First-principles data

VAg (P21/m) / PBEsol / volume: 15 Å3/atom
TaNb2Se6H3 (Cm), Cm order with 67% unlike pairs / HLE17 / calculated band-gap energy: 1.8 eV
W6PtRh (P4/mmm), -1% uniaxial strain along [001] / PBEsol / volume: 15 Å3/atom
VSnS2Se2 (P-3m1) / rev-vdW-DF2 / near-Fermi-level density of states (DOS, window half-width ≈ 0.2 eV): 0.293 states/eV per atom / spin polarization near the Fermi level: 69.69 % / maximum local spin moment: 1.147 μB
CdZn3S3Se (P3m1) / PBEsol / bulk elastic modulus: 69 GPa
Pd2Si (P-62m), +1% biaxial strain in the (10-10) plane / r²SCAN+rVV10 / near-Fermi-level density of states (DOS, window half-width ≈ 0.2 eV): 0.202 states/eV per atom / energy difference ΔE with respect to the unstrained lattice: 1.300 meV per atom / average in-plane normal stress (+ tensile, − compressive): 1.443 GPa
scandium orthoaluminate (ScAlO3) (P21/m) / LDA / volume: 11 Å3/atom; vs experiment: ScAlO3 (Pnma): volume = 9.30 Å³/atom (293 K, diffraction)
SrPdIn (P-62m) / HSE06 / formation energy: -0.7 eV atom⁻¹